Compound, Symmetry, System, measured, Theory, Remark, Result
monoclinic SiGe, #15, at 1.5 GPa, -, MS2, doubtful, mean electron mass 0.26 electron masses
ScGaAl2O6, R3, R3 order with 75% unlike pairs, -, DFT-PBEsol, -, volume 9.6 Å³ per atom
orthorhombic TaBiO4, #65, -, TaBiO4 (phase not stated): density 9.149 g/cm³ (from XRD lattice parameters), DFT-PBEsol, -, density 8.909 g/cm³; mean distance to the nearest neighbour 2.041 Å; lattice constant a 7.198 Å; lattice constant b 7.306 Å; lattice constant c 3.218 Å; mean distance from the Ta site to its 6 nearest neighbours 2.014 Å
ThSbSe, P4/nmm, -, -, optB88-vdW, -, density of states within about 0.2 eV of the Fermi level 0.462 states/eV per atom
tetragonal MnBaSb2, #139, -, "ordered moment 3.95 μB (for Mn, at 4 K, by neutron diffraction, on a single crystal)", DFT-PBEsol, -, largest spin moment on one atom 4.268 μB
post-perovskite NiNaF3, -, -, "NiNaF3 (orthorhombic, Pnma): ordered moment 2 μB (for Ni, 4.2 K)", DFT-HSE06, -, largest spin moment on one atom 1.786 μB
wurtzite LiF, #186, +2% biaxial strain in the (0001) plane, unstrained LiF (Fm-3m): volume 8.17 Å³/atom (diffraction), DFT-PBEsol, -, volume 10.0 Å³ per atom
hexagonal TaN, #189, +2% biaxial strain in the (0001) plane, -, DFT-PBEsol, -, strain normal to the (0001) plane -0.943 %